crystal; symmetry; case; measured; functional; remark; result
Si3CSn2; P3m1; Bi substituting for Si (next to 1 Si and 3 Sn), 1 in 12; -; LDA; -; electronic density of states near the Fermi level (within about 0.4 eV) 0.212 states/eV per atom
fcc Cu (110); -; 7.5 Å thick layer; Cu (Fm-3m): mean surface energy = 1.65 J/m²; PBE; -; γ_surf 1.93 J/m^2
α-LiH2N; I-4; neutral V_Li (14-fold site), 32-atom supercell; -; PBEsol; -; "net spin magnetic moment per cell 1 μ_B; maximum atom-resolved spin moment 0.077 μ_B"
BaPbLaPO6; F-43m; -; -; PBEsol; doubtful: the cell and its end members may not have kept one structure; ΔE_mix vs. Fm-3m Ba2LaPO6 and Fm-3m Pb2LaPO6 -2.007 meV/atom
Pd (111); Fm-3m; 15.9 Å thick layer; -; PBE; -; electronic density of states near the Fermi level (within about 0.2 eV) 2.265 states/eV per atom
Sc2InN3 (110); I4/mmm; 9.2 Å thick layer; -; PET-OMat-S (machine-learned potential); -; γ_surf 0.93 J/m^2
GeSb2Se4; R3m; nanosheet, 1 layer thick; -; LDA; doubtful; VBM depth below vacuum 5.93 eV
ordered Be4CuMg0.5Cd0.5; P-4m2; Ni_Cu, sublattice concentration 1/8; -; SevenNet-0 (machine-learned potential); -; substitution energy E_sub -0.58 eV
Ga2S3; Imm2; (100) surface, 7.3 Å film; -; HSE06; -; electron affinity (EA) 3.66 eV
HgTe (100); I-4m2; 5.9 Å thick layer; -; PET-OMat-S (machine-learned potential); -; γ_surf 0.08 J/m^2
tetragonal SiS2; I-42d; -; volume = 21.34 Å³/atom (diffraction); revPBE; -; volume per atom 24.2 Å³ per atom
6H-ZnS (10-10); P63mc; 4.4 Å thick layer; ZnS (phase not stated): electron affinity = 3.9 eV (300 K); HSE06@PBE; -; electron affinity (EA) 3.96 eV
CdHgZnTe3; P1; As_Te (site 1 of 6), sublattice concentration 1/18; -; r2SCAN; doubtful: it includes the strain energy of another functional's geometry; substitution energy E_sub 1.21 eV
BiSbSe2Te; R3m; nanosheet, 2 ML; -; SevenNet-0+D3(BJ) (machine-learned potential); -; cleavage energy 0.47 J/m^2
MoReS4; P-1; P_S (site 3 of 4), sublattice concentration 1/16; -; SCAN; -; electronic density of states near the Fermi level (within about 0.4 eV) 0.342 states/eV per atom
NaCl-type LaAs (110); -; 6.6 Å thick layer; -; PBE; -; γ_surf 1.17 J/m^2
Ga2AlAsNP; C2221; -; -; PBEsol+D3(BJ); doubtful: it includes the strain energy of another functional's geometry; formation enthalpy -0.42 eV per atom
TlBiSeTe; R3m; neutral Te-on-Tl antisite, 28-atom cell, from the pure elements; -; PET-OMat-S (machine-learned potential); -; E_form 1.63 eV
Ti2ZrSSe5; P3m1; neutral V_S, 36-atom supercell; -; LDA; -; electronic density of states near the Fermi level (within about 0.4 eV) 0.376 states/eV per atom
D019 Mg0.25Cd0.75 (0001); P63/mmc; 10.1 Å thick layer; -; PET-OMat-S (machine-learned potential); -; γ_surf 0.35 J/m^2
ordered WGe0.4Si1.6; C2/m; Ta_W (site 3 of 3), 20% Ta doping; -; PBE; -; "length of lattice vector a 8.651 Å; b lattice parameter 3.264 Å; c 15.35 Å; ⟨dNN⟩ (dopant site, 10-fold coordination) 2.677 Å; relative change in volume per atom 1.478 %"
FeSb2 (001); Pnnm; 6.2 Å thick layer; -; PBEsol; doubtful; γ_surf 1.29 J/m^2
NiFe (100); P4/nmm; 3.7 Å thick layer; -; PBE; -; calculated E_gap 0.00 eV
cubic CdSe (110); F-43m; 4.3 Å thick layer; CdSe (P63mc): electron affinity = 4.95 eV (approximate value); HSE06@PBE; -; electron affinity (EA) 3.56 eV